Calculated properties

| crystal | space group | system | method | remark | result | measured |
|---|---|---|---|---|---|---|
| triclinic AlAs₆Ga₂In₃ | P1 | - | PBE+D3 | doubtful: it includes the strain energy of another functional's geometry | ΔH_mix relative to In₂GaAs₃ (Imm2) and Al₂GaAs₃ (Imm2) 4.535 meV atom⁻¹ | - |
| 1T-SSeSn | - | phosphorus at the selenium position, 11.1% P doping, +0.75% biaxial strain in the (0001) plane | PBEsol | doubtful | cell spin magnetic moment 0.468 μ_B; maximum spin magnetic moment on a single atom 0.084 μ_B | - |
| Mn6FeCu | Pm-3 | - | PBEsol | doubtful | density of states N(E) averaged over approximately EF ± 0.4 eV 1.385 states/eV per atom | - |
| monoclinic Ge₃Ni₄SiTi₄ | Pm | - | SevenNet-l3i5 (machine-learned potential) | - | VRH shear modulus G 57.56 GPa; VRH-averaged elastic modulus E 154.1 GPa; highest Gamma-point phonon wavenumber of the calculated cell 364.6 cm⁻¹; ΔH_mix relative to TiNiGe (Pnma) and TiNiSi (Pnma) 3.688 meV atom⁻¹; Poisson's ratio (Voigt–Reuss–Hill average) 0.338; aggregate compressional wave velocity VP 5.914 km s⁻¹ | - |
| BaEuTi2O6 | P4/mmm | - | PBEsol | - | density of states N(E) averaged over approximately EF ± 0.4 eV 0.611 states/eV per atom; spin polarization near the Fermi level 67.90 %; maximum spin magnetic moment on a single atom 6.451 μ_B | - |
| trigonal As₂Cu₂Sr | P-3m1 | - | LDA | - | density of states N(E) averaged over approximately EF ± 0.4 eV 0.601 states/eV per atom | - |
| HfSn3S6Se2 | - | sheet | rev-vdW-DF2 | - | ionization potential 6.60 eV | - |
| beta-tritin tetranitride (0001) surface | P6₃/m | 8.6 Å thick film | r2SCAN | - | ionization potential 5.92 eV | Sn3N4 (Fd-3m): ionisation energy = 5.9 eV (film) |
| Cu4BiAs2PS4 | Pm | - | PBE | - | density of states N(E) averaged over approximately EF ± 0.4 eV 0.141 states/eV per atom | - |
| ordered Mg₀.₈Zn₀.₂O | - | (100)-cut slab, ~9 Å thick ({211} of the parent cubic lattice), outermost Mg replaced by Sn | PBEsol | - | ionization potential 5.20 eV | - |
| Ge4H | - | sheet | HSEsol | - | ionization potential 4.68 eV | - |
| orthorhombic Hf₂N₄VZr | Cmmm | - | PBEsol | - | mass density 10.61 g cm⁻³; avg. NN distance rNN 2.191 angstrom; cell parameter a 6.228 angstrom; lattice parameter b 8.857 angstrom; lattice parameter c 3.150 angstrom; average distance between Hf and its 6 nearest neighbours 2.215 angstrom | - |
| rhombohedral GaN₄ScY₂ (11-20) surface | R3m | 6.6 Å thick film | PBEsol | - | avg. NN distance rNN 2.076 angstrom; separation of the film's two opposite outermost atomic planes 5.228 angstrom; minimum distance between any two atoms 1.898 angstrom | - |
| orthorhombic Co₂Pd (001) surface | Immm | 4.0 Å thick film | PBEsol | - | density of states N(E) averaged over approximately EF ± 0.2 eV 1.662 states/eV per atom; spin polarization near the Fermi level -82.78 %; maximum spin magnetic moment on a single atom 1.930 μ_B | - |
| cubic CoFe (110) surface | Pm-3m | 4.0 Å thick film | PBEsol | - | density of states N(E) averaged over approximately EF ± 0.2 eV 0.804 states/eV per atom; spin polarization near the Fermi level -53.87 %; maximum spin magnetic moment on a single atom 2.796 μ_B | - |
| hexagonal Ge₂Mn₆SiSn₃Y | P-6m2 | - | PW91 | - | density of states N(E) averaged over approximately EF ± 0.4 eV 0.546 states/eV per atom; spin polarization near the Fermi level -6.64 %; maximum spin magnetic moment on a single atom 2.139 μ_B | - |
| tetragonal ordered Cd₀.₂₅Hg₀.₇₅Se | P-42m | neutral mercury vacancy defect (site 2 of 2), -0.5% biaxial (001) strain, 32-atom supercell, elemental reference states | r2SCAN | doubtful: it includes the strain energy of another functional's geometry | defect formation enthalpy ΔHf 1.95 eV | - |
| monoclinic In₆S₃Se₂Te | Cm | - | PBE+D4 | - | calculated lowest direct bandgap 0.395 eV | - |
| LiNiO2 | I41/amd | (001) surface, 6.3 Å film | PBEsol | - | density of states N(E) averaged over approximately EF ± 0.2 eV 0.579 states/eV per atom | - |
| hexagonal SbSe₄V | P-6m2 | tin at the vanadium position, ε_biaxial = +2%, strain plane (0001) in the ordered-cell basis, doping level 1/4 | PET-OMat-S (machine-learned potential) | doubtful: it includes the strain energy of another functional's geometry | substitutional energy 1.99 eV | - |
| orthorhombic ordered In₀.₅Ga₀.₅Se | Pmn2₁ | - | PBEsol | doubtful | mean clamped-ion dielectric constant 13.84; orientationally averaged refractive index in the long-wavelength limit 3.721 | - |
| orthorhombic GeSi₃Sn₂ | Imm2 | - | PBEsol | - | Debye temperature derived from elastic moduli 349.9 K | - |
| brookite TiO2 | Pbca | (010) surface, 4.6 Å film | optB88-vdW | - | conduction band minimum below the vacuum level 4.84 eV | TiO2 (rutile, P42/mnm): electron affinity = 4 eV |
| hexagonal ClMg₂P (11-20) surface | P-6m2 | 9.0 Å thick film | MACE-MPA-0 (machine-learned potential) | - | surface energy γ 0.29 J m-2 | - |
| wurtzite magnesium telluride | P6₃mc | neutral hydrogen interstitial, 36-atom simulation cell | HSEsol | - | calculated widest gap in the density of states around EF 2.893 eV; maximum spin magnetic moment on a single atom 0.092 μ_B | undoped MgTe (β, wurtzite, P63mc): band gap = 3.49 eV (direct) |
| monoclinic Ag₂Al₂SSe₃ | C2 | - | LDA | - | formation enthalpy -0.66 eV per atom | - |
| triclinic Ge₂Si | P-1 | tin at the germanium position (site 3 of 4), site fraction 1/16 | AM05 | doubtful | substitutional energy 0.38 eV | - |
| wurtzite boron monoarsenide | - | tin at the arsenic position, doped at 1 in 18, biaxially strained by -2% in the (0001) plane | PBE | - | cell parameter a 3.321 angstrom; lattice parameter c 5.671 angstrom; ⟨d⟩ from the doped site to its 4 NNs 2.202 angstrom; volumetric strain based on volume per atom 0.844 % | - |
| hexagonal CdClHO | P6₃mc | nitrogen at the oxygen position, site fraction 1/8 | PBEsol | - | cell spin magnetic moment 1 μ_B; maximum spin magnetic moment on a single atom 0.162 μ_B | - |
| 2H-stannic sulfide | - | two-dimensional structure, 2 ML | HSE06@PBE | - | conduction band minimum below the vacuum level 4.99 eV | SnS2 (P-3m1): electron affinity = 4.16 eV (single crystal, 300 K, slight surface contamination, possible band bending, XPS and IPES) |
| tetragonal O₉Re₂W | P4/mmm | - | rSCAN | - | density of states N(E) averaged over approximately EF ± 0.4 eV 0.153 states/eV per atom | - |
| rhombohedral Al₂GaIn₂Sb₅ (11-20) surface | R3m | 6.8 Å thick film | PBE | - | ionization potential 4.73 eV | - |